{"compound": "Fe", "space_group": "I4/mmm", "method": "PW91", "volume [A^3/atom]": 11, "measured": "Fe (Im-3m): volume = 11.77 Å³/atom (300 K, diffraction)"}
{"compound": "fergusonite YNbO4", "method": "WC", "remark": "doubtful: it includes the strain energy of another functional's geometry", "heat of formation [eV atom⁻¹]": -3.3}
{"compound": "GeSiO4", "space_group": "P21/c", "system": "-1% uniaxial strain along [001]", "method": "PBE", "a-axis length [Å]": 5.156, "unit cell dimension b [Å]": 4.387, "lattice parameter c [Å]": 5.116, "crystallographic density Dx [g/cm3]": 5.168, "nearest-neighbor distance averaged over all atoms [Å]": 1.796, "shortest Si–neighbor distance in the first coordination shell [Å]": 1.771}
{"compound": "Al10P8SbAs", "space_group": "Pm", "method": "PBE", "volume [A^3/atom]": 22}
{"compound": "KCu2TaSe4", "space_group": "Ama2", "method": "r2SCAN", "volume [A^3/atom]": 26, "measured": "volume = 25.52 Å³/atom (diffraction)"}
{"compound": "LiRh", "space_group": "P-6m2", "system": "-3% biaxial strain in the (0001) plane, other dimensions held", "method": "SevenNet-l3i5 (machine-learned potential)", "remark": "without LO-TO splitting", "ω_max(Γ) [cm-1]": 388}
{"compound": "defect chalcopyrite ZnGa2Se4", "space_group": "I-4", "method": "PBEsol", "calculated band-gap energy [eV]": 1.4, "measured": "band gap = 2.47 eV (powder, 295 K, diffuse reflectance)"}
{"compound": "GaAl3As4", "space_group": "Amm2", "system": "-3% uniaxial strain along [100]", "method": "PBEsol", "longest Ga bond length in the first coordination shell [Å]": 2.453, "average strain perpendicular to the loading direction [%]": 0.742}
{"compound": "Co6TaGeSi", "space_group": "P-6", "system": "no spin", "method": "LDA", "average DOS within approximately ±0.2 eV of the Fermi level [states/eV per atom]": 1.235}
{"compound": "CdCl2", "system": "nanosheet", "method": "LDA", "heat of formation [eV atom⁻¹]": -1.3}
{"compound": "Al4InN5", "space_group": "R-3m", "method": "PBE", "remark": "doubtful: it includes the strain energy of another functional's geometry", "heat of formation [eV atom⁻¹]": -0.8}
{"compound": "VNbO4", "space_group": "Cmmm", "system": "no spin", "method": "PBE+U", "remark": "doubtful: it includes the strain energy of another functional's geometry", "energy relative to the ferromagnetically initialized configuration [meV per V atom]": 981.5}
{"compound": "AlBNP", "space_group": "P3m1", "method": "PBE", "volume [A^3/atom]": 12}
{"compound": "RbCuFeF6", "space_group": "C2/c", "method": "PBE+U", "net magnetic moment μ [μ_B/atom]": 0.0}
{"compound": "PbHgSSe", "space_group": "Pmm2", "method": "r2SCAN", "remark": "doubtful: it includes the strain energy of another functional's geometry", "heat of formation [eV atom⁻¹]": -0.3}
{"compound": "Al2PAs", "space_group": "R-3m", "system": "+1% biaxial strain in the (0001) plane", "method": "PBE", "a-axis length [Å]": 3.672, "lattice parameter c [Å]": 18.10, "crystallographic density Dx [g/cm3]": 3.766, "nearest-neighbor distance averaged over all atoms [Å]": 2.579, "shortest P–neighbor distance in the first coordination shell [Å]": 2.554, "longest P bond length in the first coordination shell [Å]": 2.554}